Calculated properties

We ran DFT-PBEsol on Ba3SnS5 (space group I4/mcm, no. 140) (biaxial ε∥ = +1%, (001) plane) and found that its hole effective mass mh* harmonically averaged over directions is 0.731 m₀, its E(ε) − E(0) is 0.822 meV/atom and its average in-plane normal stress (+ tensile, − compressive) is 0.506 GPa. We ran DFT-PBEsol on GeSi2 (space group P-3m1, no. 164) ((0001) biaxial strain, ε∥ = +3.6%, ε⊥ = 0) and found that its lowest ω_opt(Γ) (< 0 if imaginary) is 72.32 1/cm. We ran DFT-PBE on Mg2GeSiN4 (space group Pc, no. 7) and found that its average volume per atom is 11.4 Å³ per atom. When CoCuIn3 (space group P3m1, no. 156) (biaxial ε∥ = +1%, (11-20) plane) is calculated with revPBE, the average DOS within approximately ±0.2 eV of the Fermi level is 0.414 states/eV per atom. When In3AlP4 (space group I-42m) is calculated with RPBE, the average volume per atom is 25.7 Å³ per atom. When MnSeTe (space group P21/c, no. 14) is calculated with DFT-PBE, the average DOS within approximately ±0.4 eV of the Fermi level is 0.659 states/eV per atom, the degree of spin polarisation around EF is 9.79 % and the highest spin moment of any atom is 3.301 μB. We ran DFT-PBE on MnP-type tungsten phosphide (space group Pnma, no. 62) and found that its average volume per atom is 14.7 Å³ per atom. Experimentally, it has a volume of 14.39 Å³/atom (diffraction). We ran PET-OMAD-S (machine-learned potential) on InGa5Sc2N8 (space group P-42m, no. 111) and found that its average volume per atom is 12.6 Å³ per atom. We ran PET-OMat-S (machine-learned potential) on Ac2ZnHg (space group Fm-3m, no. 225) and found that its speed of sound (longitudinal, polycrystalline) is 2.533 km s⁻¹, its transverse elastic wave velocity in the polycrystal is 1.255 km s⁻¹ and its Debye temperature ΘD from the average sound velocity is 132.5 K. We ran DFT-PBEsol on InGaSb2 (space group P3m1, no. 156) (biaxial ε∥ = +2%, (0001) plane) and found that its a-axis lattice constant is 4.543 Å, its cell parameter along the c axis is 7.274 Å, its calculated density is 5.467 g/cm³, its mean NN distance is 2.719 Å, its shortest In–neighbor distance in the first coordination shell is 2.805 Å and its largest In–ligand distance in the first coordination shell is 2.830 Å. When BiSbTe3 (space group Pmc21, no. 26) (biaxial ε∥ = +0.8%, (001) plane) is calculated with PET-OMAD-S+D3(BJ) (machine-learned potential), the average volume per atom is 30.3 Å³ per atom. We ran r2SCAN+rVV10 on half-Heusler YNiBi (biaxial ε∥ = +3%, (001) plane) (remark: without LO-TO splitting) and found that its maximum zone-center phonon frequency (no LO-TO splitting) is 181 1/cm. We ran PBEsol+D3 on MgS (magnesium sulfide) (space group P63mc, no. 186) (ε = -1.5% along [1-100], all other strain components zero) and found that its E(ε) − E(0) is 1.382 meV/atom and its tension-positive uniaxial stress is -1.325 GPa. When a nanosheet of ZrSn3S8 is calculated with DFT (r2SCAN), the a-axis lattice constant is 3.670 Å, the unit cell dimension b is 12.79 Å, the mean NN distance is 2.566 Å and the out-of-plane distance between the outermost atoms is 2.980 Å. We ran DFT-PBEsol on Na2Li2TeSe3 (space group P3m1) and found that its average volume per atom is 23.2 Å³ per atom. When TaVS5 (space group I4mm) (at 1 GPa) is calculated with DFT-PBEsol, the average DOS within approximately ±0.2 eV of the Fermi level is 0.560 states/eV per atom. We ran MACE-MPA-0+D3(BJ) (machine-learned potential) on LaGaTe3 (space group P3m1) (remark: doubtful: it relaxed to a cell whose proportions differ from the given one's by over 8%) and found that its lowest ω_opt(Γ) (< 0 if imaginary) is 39.20 1/cm. When SrZrCu4Si4 (space group P4mm, no. 99) is calculated with SevenNet-l3i5 (machine-learned potential), the lowest ω_opt(Γ) (< 0 if imaginary) is -62.86 1/cm. When HgZn3Te4 (space group P3m1, no. 156) (biaxial ε∥ = +1.5%, (11-20) plane) is calculated with PET-MAD-S 1.6 (machine-learned potential), the E(ε) − E(0) is 3.687 meV/atom and the average in-plane normal stress (+ tensile, − compressive) is 1.258 GPa. When Al2PSb (space group P-4m2, no. 115) is calculated with HSE03, the calculated Eg (direct) is 1.083 eV. When Nb2CSi (space group R-3m) is calculated with PET-MAD-S 1.6 (machine-learned potential), the lowest ω_opt(Γ) (< 0 if imaginary) is 177.9 1/cm. We ran DFT (LDA) on rutile-type chromium dioxide (uniaxial [001] strain of +1%) and found that its calculated bandgap is 0.00 eV. We ran PW91 on HfNb3N4 (space group C2/c, no. 15) and found that its calculated bandgap is 0.00 eV. When SrCaZr2O6 (space group I-42m, no. 121) (uniaxial [001] strain of +2%) is calculated with DFT-PBE, the calculated bandgap is 3.79 eV.